{"compound": "ZnRhRuV", "space_group": "P4/nmm", "method": "r²SCAN, Reuss's bound at 300 K", "Reuss bulk modulus at 300 K by r2SCAN [GPa]": 233}
{"compound": "SnNaN", "space_group": "P63mc", "method": "r²SCAN+rVV10, Reuss's bound at 300 K", "Reuss bulk modulus at 300 K by r2SCAN [GPa]": 55}
{"compound": "α-MgH2", "space_group": "P42/mnm", "experimental value": "bulk modulus 43 GPa (give or take 2, at room temperature)", "method": "r²SCAN, Reuss's bound at 300 K", "Reuss bulk modulus at 300 K by r2SCAN [GPa]": 46}
{"compound": "U2Ca4O9", "space_group": "Cc", "method": "r²SCAN, Reuss's bound at 300 K", "Reuss bulk modulus at 300 K by r2SCAN [GPa]": 110}